DFT results

| Compound | Space group | System | Theory | Remark | Result | lab value |
|---|---|---|---|---|---|---|
| orthorhombic CsYZnSe₃ | Cmcm | - | GW (G₀W₀@r²SCAN) | - | calculated band gap 3.79 eV | band gap 2.41 eV ((010) face, optical) |
| orthorhombic Sr₂ZnAs₂ | Pmmn | - | r2SCAN meta-GGA | - | density 4.78 g/cm³; energy above competing phases -61 meV/atom; cohesive energy 3.31 eV/atom | - |
| CsFeO2 | P212121 | transition: Néel | r²SCAN fit to orders, mean field | - | mean-field Néel temperature by the fit to orders 1966 K | - |
| monoclinic Cd₂As₃I | C2/c | - | DFT (PBE) | - | density 5.69 g/cm³; energy above competing phases 3 meV/atom; cohesive energy 2.17 eV/atom | - |
| Na2CuFe2O6 | C2 | - | r²SCAN+U | - | largest atomic moment 3.94 μB; magnetisation 0.00 T; lead of parallel spins over the best other order -27 meV per magnetic atom | - |
| rhombohedral HoScS₃ | R32 | gap: HSE06, wavelength: 589, thickness: 500 | PBE with independent particles and HSE06's gap, where absorption reaches 1 per μm | by direct transitions alone, 0.28 eV above the indirect gap | photon energy at which absorption reaches 1 per μm 3.15 eV | - |
| TbPtSi | P63/mmc | - | DFT (PBE) | - | volume 20.3 Å³/atom | TbPtSi (Pnma): volume 18.48 Å³/atom (diffraction) |
| tetragonal Ba₃NiO₅ | I4/mcm | - | r²SCAN+U | - | magnetic moment 0.44 μB/atom | - |